Computed values

compound & space group & case & theory & result & lab value \\
\hline
Sn3Cl2Br4 & P-3m1 & - & DFT (LDA) & theoretical smallest valence-to-conduction band gap at the same k-point 1.996 eV & - \\
AgYBa$_2$O$_4$ & P4/mmm, #123 & pressurized to 5 GPa & PET-OMat-S (machine-learned potential) & volume per atom 19 Å^3/atom & - \\
GeSi$_5$ & R32, #155 & - & DFT-r2SCAN & Debye temperature derived from elastic moduli 579.1 K & - \\
C$_{30}$H$_{12}$O$_4$ & P$\bar{1}$, #2 & pressurized to 8 GPa & rVV10 & volume per atom 8 Å^3/atom & C30H12O4 (P-1) at ambient pressure: volume = 9.64 Å³/atom (100 K, diffraction) \\